First-principles data

Within SevenNet-l3i5 (machine-learned potential), Al3N2As in P3m1 (remark: doubtful: it relaxed to a cell whose proportions differ from the given one's by over 8%) is found to have a cell volume per atom of 13.2 Å3/atom.
Within r2SCAN+D4, CuAu-ordered GaAlAs2 (-3% uniaxial deformation along [100]) is found to have a cell volume per atom of 22.2 Å3/atom.
Within SevenNet-l3i5+D3(BJ) (machine-learned potential), In2GaAlO6 in Cm (biaxially strained by +1% in the (001) plane) is found to have a cell volume per atom of 12.0 Å3/atom.
ZnSn in I-4m2 was studied in optB88-vdW, where its cell volume per atom equals 23.4 Å3/atom.
1T-NiTe2 in P-3m1 was studied in rev-vdW-DF2, where its cell volume per atom equals 22.6 Å3/atom. As measured, it has a volume of 22.94 Å³/atom (diffraction).
Within DFT-LDA, Mn2BiBr in P3m1 is found to have a cell volume per atom of 21.0 Å3/atom.
SrTiO3 in R3m was studied in PBEsol+U (remark: doubtful), where its cell volume per atom equals 11.9 Å3/atom. Experimentally, SrTiO3 (Pm-3m) has a volume of 11.85 Å³/atom (diffraction).
Within rev-vdW-DF2, MoSTe in R3m (biaxially strained by -2.4% in the (0001) plane) is found to have a cell volume per atom of 20.5 Å3/atom.